Computed values

Ba2HFI2 in P-4m2, +0.8% uniaxial strain along [110] by PBEsol -> theoretical smallest direct gap 3.451 eV
BeZnSe2 in R3m, +3% uniaxial strain along [0001] by r²SCAN -> mean transverse strain -0.625 %
ordered K0.5Na0.5CdBi in P4mm by PBEsol -> bulk modulus 22 GPa
platinum diantimonide in Fm-3m by BEEF-vdW -> formation energy -0.24 eV per atom; vs experimental value: PtSb2 (Pa-3): formation enthalpy = -161 kJ/mol (at 298 K, by direct synthesis calorimetry)